Task: estimate the LDA result for NiAu in R-3m (on the lattice of PdAu).
Answer: net magnetic moment μ 0.24 μ_B/atom

Q: What does rev-vdW-DF2+SOC give for NaMnAs (sodium manganese arsenide) in P4/nmm, No. 129 (remark: not the ground state)?
A: The net magnetic moment μ is 0.54 μ_B/atom.

Measurements on MnCo2Sn (Fm-3m) find a saturation moment per atom of 1.27 μB (saturation magnetisation).
Q: What does OFR2 give for Heusler MnCo₂Sn?
A: The net magnetic moment μ is 1.26 μ_B/atom.

Task: estimate the r2SCAN result for VFeNi₂ intermetallic in P4/mmm, No. 123 (+1% equibiaxial strain in (001), other strain components zero) (remark: doubtful).
Answer: net magnetic moment μ 0.21 μ_B/atom

Q: What does mBJ give for NiTa₂O₆ (nickel tantalum oxide) in P4̄2₁m, No. 113?
A: The net magnetic moment μ is 0.22 μ_B/atom.

Q: What does MS-B86bl give for Mn₃CuAl₄ intermetallic in Pmmm, No. 47 (under biaxial strain of +1.2% in the (001) plane)?
A: The net magnetic moment μ is 0.88 μ_B/atom.

Q: What does PBEsol give for Ni₈AgAu intermetallic in P2/m, No. 10?
A: The net magnetic moment μ is 0.48 μ_B/atom.

Q: What does HSEsol give for SrCuMnGe₂ (strontium copper manganese germanide) in I4̄m2, No. 119 (+3% strain applied along the [001] axis)?
A: The net magnetic moment μ is 0.84 μ_B/atom.

Q: What does LDA give for IrCo₃ intermetallic in P6̄m2, No. 187 (remark: not the ground state)?
A: The net magnetic moment μ is 1.13 μ_B/atom.

Q: What does r2SCAN+rVV10 give for Zn2CrS4 in P1 (remark: not the ground state)?
A: The net magnetic moment μ is 0.29 μ_B/atom.

Q: What does LDA give for Fe₇InN₂ (iron indium nitride) in Fm3̄m, No. 225?
A: The net magnetic moment μ is 0.99 μ_B/atom.

Task: estimate the r2SCAN result for Fe₂Co₃Ga intermetallic in P3̄m1, No. 164 (under biaxial strain of +2% in the (0001) plane).
Answer: net magnetic moment μ 1.67 μ_B/atom

Task: estimate the GAM result for VMnCoPt in Pmmm (remark: doubtful).
Answer: net magnetic moment μ 0.69 μ_B/atom

Q: What does HSE12s give for Pb₂FeTaO₆ (lead iron tantalum oxide) in Pmm2, No. 25 (-1% strain applied along the [001] axis) (remark: not the ground state)?
A: The net magnetic moment μ is 0.50 μ_B/atom.

Q: What does TASK give for MnN2Se2 in P-3m1?
A: The net magnetic moment μ is 0.60 μ_B/atom.

Q: What does r2SCAN give for Bi₃RuSc₂O₉ (bismuth ruthenium scandium oxide) in P3̄m1, No. 164 (at the lattice parameters of Bi₃RuFe₂O₉)?
A: The net magnetic moment μ is 0.08 μ_B/atom.